Simulation summary

Q: What does HSE06 give for Ag3AsO4 (silver arsenate) [R3c, No. 161] (+1% [11-20] uniaxial strain)?
A: The theoretical E_g^dir is 1.417 eV.
Experimentally, unstrained Ag3AsO4 (P-43n) has a band gap of 1.55 eV (powder, diffuse reflectance).

Task: estimate the r2SCAN result for CsGdTe2 [P63/mmc, No. 194].
Answer: net spin moment 1.75 μB/atom